DFT results

DSH predicts that trigonal ZrSe2O6 (No. 164) (biaxially strained by -1.5% in the (0001) plane) has a calculated band gap of 6.65 eV. HSE06 gives monoclinic intermetallic Ba2Mg4NiPt (No. 6) a calculated band gap of 0.00 eV. HSE06 predicts that orthorhombic intermetallic MoPtGa (No. 65) (-1% uniaxial strain parallel to [100]) (remark: doubtful: it relaxed to a cell whose proportions differ from the given one's by over 8%) has a calculated band gap of 0.00 eV. Measurements on GeO2 (rutile, P42/mnm) find a band gap of 4.68 eV (10 K, optical absorption). HSE06 predicts that GeO2 (P21/c) has a calculated band gap of 5.40 eV. DD-RSH-CAM gives orthorhombic intermetallic Cs2AuBi (No. 63) (under biaxial strain of +3% in the (001) plane, other dimensions fixed) a calculated band gap of 1.27 eV. HSE06 gives triclinic intermetallic Co9AgCu2 (No. 2) (P-1 ordered phase, 50% dissimilar pairs) a calculated band gap of 0.00 eV. rMS-RPBEl predicts that orthorhombic TaNbSbO7F (No. 38) has a calculated band gap of 1.51 eV. HSE06+D3 predicts that monoclinic CdClI (No. 11) (+1.2% uniaxial strain parallel to [001]) has a calculated band gap of 3.40 eV. Measurements on unstrained GdNbO4 (monoclinic fergusonite, C2/c) find a band gap of 4.93 eV (powder, UV-vis diffuse reflectance). HSE06 predicts that GdNbO4 (C2/c) (-2% uniaxial strain along [010]) (remark: doubtful: the k-points may have missed a band edge, or a crossing of bands) has a calculated band gap of 5.15 eV. MN15-L predicts that monoclinic Ge3Si4C3 (No. 8) has a calculated band gap of 0.00 eV. HSE06 gives trigonal In2CN2O2 (No. 164) a calculated band gap of 3.38 eV. B1WC gives tetragonal Cs5AuO2Te (No. 123) a calculated band gap of 2.35 eV. mBEEF predicts that Ti5Ir3 (Im-3m) has a calculated band gap of 0.00 eV. HSE06 predicts that rhombohedral Ga2Al2B3As7 (No. 160) (under biaxial strain of +3% in the (0001) plane, other dimensions fixed) has a calculated band gap of 0.78 eV. Experiment gives unstrained CdO (Fm-3m) a band gap of 0.84 eV (100 K, thermoreflectance). LDA predicts that cubic cadmium oxide CdO (No. 225) (under biaxial strain of +1.6% in the (001) plane, other dimensions fixed) has a calculated band gap of 0.00 eV. LC-ωPBE gives triclinic C5H9NSe3S (No. 1) a calculated band gap of 7.56 eV. PBEsol predicts that cubic intermetallic Ti8V3CrIr4 (No. 221) has a calculated band gap of 0.00 eV. r²SCAN+rVV10 gives tetragonal molybdenum nickel arsenide MoNi9As2 (No. 123) (biaxially strained by +3.6% in the (110) plane) a calculated band gap of 0.00 eV. vdW-DF3-opt2 predicts that tetragonal intermetallic AuPd4 (No. 139) has a calculated band gap of 0.00 eV. HSE06 predicts that trigonal Hf2VSe3Te3 (No. 156) has a calculated band gap of 0.00 eV. HSE06 predicts that tetragonal Y3Ta2N5O2 (No. 139) (at a pressure of 5 GPa) has a calculated band gap of 1.30 eV. AK13 gives triclinic C8H7IO2Ru (No. 2) a calculated band gap of 2.63 eV. r²SCANh predicts that tetragonal magnesium scandium aluminum telluride MgScAlTe4 (No. 82) has a calculated band gap of 2.23 eV. HISS gives TlScF6 (R-3) a calculated band gap of 7.49 eV.